Simulation summary

With GGA-PBEsol, we obtain for a two-dimensional crystal of berndtite (SnS2) (space group #164) (3 layers) a computed direct gap E_g,dir of 1.643 eV. As measured, bulk SnS2 (CdI2 type, P-3m1) has a smallest direct gap of 2.88 eV (single crystal, forbidden direct transitions, optical absorption). Calculations on the (001) surface of MgTa2O6 (space group P42/mnm) (4.6 Å film) with DFT-LDA yield an electron affinity (EA) of 6.24 eV. Calculations on Bi substituting for Sn in Ba2ZrSnO6 (space group P4/mmm) (1 in 4) with GGA-PBE yield a computed max. energy gap near E_F of 1.177 eV and a computed ε(lowest unoccupied) − ε(highest occupied) of 0.000 eV. As measured, undoped BaZr0.5Sn0.5O3 (alloy, Pm-3m) has a band gap of 4.2 eV (UV-vis diffuse reflectance at room temperature). Calculations on Hf3Ta2WN6 (space group P-6) with SevenNet-0 (machine-learned potential) yield a formation energy from the elements of -1.08 eV/atom. With GGA-PBEsol, we obtain for a neutral gallium-on-indium antisite in As1 Ga1 In1 P1 (space group #156) (36-atom cell) an average outward breathing displacement of the defect's nearest neighbours of -0.136 Å and a maximum atomic displacement in the host lattice of 0.154 Å. Calculations on mercury replacing lithium in LiNbO3-type LiTaO3 (1 in 8) with optB88-vdW (remark: doubtful: it includes the strain energy of another functional's geometry) yield a substitution energy of 5.81 eV. With r2SCAN+SOC, we obtain for the Pd1 Th1(001) surface (space group #62) (5.8 Å film) a density of electronic states g(E) within roughly 0.2 eV on either side of the Fermi level of 1.397 states/eV per atom. With GGA-PBEsol, we obtain for the rock-salt HfC(001) surface (space group #225) (11.5 Å film) a surface energy per unit area of 1.98 J m-2. In the lab, HfC (phase not stated) shows a mean surface energy of 1.825 J/m² (1773 K, multiphase equilibrium). Calculations on Pt substituting for Ni in NiCoSi4 (space group R-3m) (1 in 4) with GGA-PBE yield a substitution energy of 0.08 eV. With GGA-PBE, we obtain for In4 Mn3 Ni8 Re1 (space group #221) a density of 9.486 g/cm3, a nearest-neighbor distance averaged over all atoms of 2.607 Å, a lattice parameter a of 6.073 Å, an average distance between Mn and its 8 nearest neighbours of 2.646 Å and an average distance between Re and its 8 nearest neighbours of 2.583 Å. With GGA-PBE, we obtain for the Hg1 N2 Ti1(11-20) surface (space group #156) (6.9 Å film) a surface energy per unit area of 0.90 J m-2. Calculations on L12 PtAu3 (space group #221) with GGA-PBEsol yield a density of electronic states g(E) within roughly 0.4 eV on either side of the Fermi level of 0.444 states/eV per atom, a Hill-averaged shear modulus G_H of 26.59 GPa, a Hill-averaged Young's modulus of 76.43 GPa, a ΔH_mix from the Fm-3m end members Pt and Au of 37.18 meV atom⁻¹, an isotropic Poisson ratio (VRH) of 0.437 and a v_L (polycrystal) of 3.459 km/s.